Crystal  Symmetry  Case  lab value  Method  Computed band-gap energy [eV]
NaSbSe2  R-3m  (11-20) in-plane biaxial strain of +1.5%  unstrained NaSbSe2 (Fm-3m): band gap = 1.3 eV (298 K, approximate)  HSE06  1.09
Zn3N2 (zinc nitride)  P63/mmc  -  Zn3N2 (cubic anti-bixbyite, Ia-3): band gap = 1.15 eV (film, optical transmittance and reflectance)  r2SCAN50  3.38
CoPtSe4 (cobalt platinum selenide)  P2/m  -  -  sX-LDA  0.00
Rb2LiIrBr6  P-3m1  +1.2% biaxial strain in the (11-20) plane  -  rev-vdW-DF2  1.45
Mg4STe3  Amm2  -  -  r2SCAN+D3(BJ)  2.23
BiNbO4  Cmc21  +1% biaxial strain in the (001) plane  unstrained BiNbO4 (phase not stated): band gap = 2.6 eV  PBEsol  2.27
Se8Te3W  R-3m  at 2 GPa  -  HISS  0.00
HfOSe  P4/nmm  on the lattice of HfOS  -  ωB97X  5.76
chalcopyrite GeSb2Zn  I-42d  -  -  HSE06  0.49
Zr2Si (dizirconium silicide)  I4/mcm  -  band gap = 0 eV (tetragonal, metallic, no gap)  HISS  0.00
BeCd3SeTe3  Cm  -  -  r2SCAN+SOC  1.08
ZnZrPbO5 (zinc zirconium lead oxide)  P-1  -  -  r²SCAN  1.65
OS5Ti3  P31m  -  -  HSE06+D3(BJ)  1.10
Cd4Hg2SeTe5  P3m1  -  -  PBEsol  0.00
ordered MgZn0.5Cd0.5In  P-4m2  -  -  HSE06  0.00
ordered Ga0.5Al1.5NP  P3m1  -  -  HISS+SOC  0.52